According to DFT-r2SCAN, rhombohedral manganese copper selenide Mn3Cu3Se8 in R-3m (spins parallel) has a maximum spin magnetic moment on a single atom of 3.562 Bohr magnetons. At the DFT-HSE06 level, inverse Heusler Mn2CoAl in F-43m (+1.8% shear strain between [110] and [001]) (remark: doubtful) shows a maximum spin magnetic moment on a single atom of 3.727 Bohr magnetons. At the DFT-r2SCAN level, defect chalcopyrite MnGa2Se4 shows a maximum spin magnetic moment on a single atom of 4.383 Bohr magnetons and a median photon energy hν for optical transitions of 5.425 eV. Experimentally, it has an ordered moment of 4.8 μB (for Mn, neutron powder diffraction at 4.2 and 3 K). According to DFT-HSE06, cubic perovskite TlNiF3 has a maximum spin magnetic moment on a single atom of 1.800 Bohr magnetons. At the DFT-HSE06 level, Co3P2O8 in Cmce shows a maximum spin magnetic moment on a single atom of 2.733 Bohr magnetons. When Co3P2O8 (P21/c) is measured, the ordered moment is 3.77 μB (single crystal, for Co, 4.2 K, single-crystal neutron diffraction). At the HISS level, cubic Ti-Fe-Ir compound TiFe4Ir in F-43m (spins up-up-down-down) shows a maximum spin magnetic moment on a single atom of 2.963 Bohr magnetons. At the DFT-PBEsol level, tetragonal Ti-Au-In compound Ti3Au2In in P4/mmm (at 4 GPa) (remark: doubtful) shows a maximum spin magnetic moment on a single atom of 0.000 Bohr magnetons. According to TASK, tetragonal EuFCl in P4/nmm (+1% uniaxial strain along [001]) has a maximum spin magnetic moment on a single atom of 6.629 Bohr magnetons. At the DFT-PBEsol level, tetragonal Np-Cu-Al compound NpCu4Al8 in I4/mmm (+4.5% biaxial strain in the (001) plane) (remark: doubtful: the result may have an error that comes from the set-up or the analysis) shows a maximum spin magnetic moment on a single atom of 3.712 Bohr magnetons. According to DFT-PBEsol, trigonal cesium scandium manganese chloride CsScMnCl6 in P312 (on the lattice of CsScMnBr6) has a maximum spin magnetic moment on a single atom of 4.444 Bohr magnetons. At the mTASK level, trigonal magnesium manganese fluoride MgMnF6 in P312 shows a maximum spin magnetic moment on a single atom of 3.021 Bohr magnetons. According to r²SCAN-L, NpBr3 in P63/m (+2.4% biaxial strain in the (0001) plane, other dimensions held) has a maximum spin magnetic moment on a single atom of 3.963 Bohr magnetons, an E_strain of 4.336 meV/atom and an average in-plane stress (tensile positive) of 1.339 GPa. According to MS-B86bl, RbCrF3 in C2/m has a maximum spin magnetic moment on a single atom of 3.756 Bohr magnetons. At the DFT-HSE06 level, rhombohedral sodium osmium chloride Na2OsCl6 in R-3 shows a maximum spin magnetic moment on a single atom of 1.622 Bohr magnetons. At the DFT-PBEsol level, MnV5B8 in C2 (-1.5% biaxial strain in the (100) plane) (remark: doubtful) shows a maximum spin magnetic moment on a single atom of 0.000 Bohr magnetons. At the DFT-HSE06 level, cubic iron aluminum oxide Fe6Al2O in Fm-3m (spins 120° order) shows a maximum spin magnetic moment on a single atom of 2.675 Bohr magnetons. At the HISS level, rhombohedral strontium osmium fluoride SrOsF6 in R-3 shows a maximum spin magnetic moment on a single atom of 1.270 Bohr magnetons. According to AM05, double perovskite Ba2MnWO6 (remark: not the ground state) has a maximum spin magnetic moment on a single atom of 4.048 Bohr magnetons. Experimentally, it has an ordered moment of 4.5 μB (for Mn, give or take 0.1, at 2 K, by neutron diffraction, on a powder). According to LDA+U, cubic magnesium cobalt aluminum oxide MgCoAl4O8 in F-43m has a maximum spin magnetic moment on a single atom of 2.570 Bohr magnetons. At the HLE16 level, monoclinic barium vanadium oxide BaV3O8 in P21/m shows a maximum spin magnetic moment on a single atom of 1.306 Bohr magnetons. At the r²SCAN+rVV10 level, Ba2VO3H in Immm shows a maximum spin magnetic moment on a single atom of 1.476 Bohr magnetons. At the DFT-r2SCAN level, rhombohedral yttrium manganese zirconium sulfide Y2MnZrS6 in R3 (-0.8% biaxial strain in the (10-10) plane) shows a maximum spin magnetic moment on a single atom of 4.400 Bohr magnetons, an E_strain of 0.954 meV/atom and an average in-plane stress (tensile positive) of -0.793 GPa. At the DFT-HSE06 level, tetragonal Ba2CuFeO3S in P4/nmm (-3.6% biaxial strain in the (100) plane) shows a maximum spin magnetic moment on a single atom of 4.135 Bohr magnetons. At the SCAN level, trigonal lead manganese fluoride PbMn2F6 in P-31m shows a maximum spin magnetic moment on a single atom of 4.613 Bohr magnetons.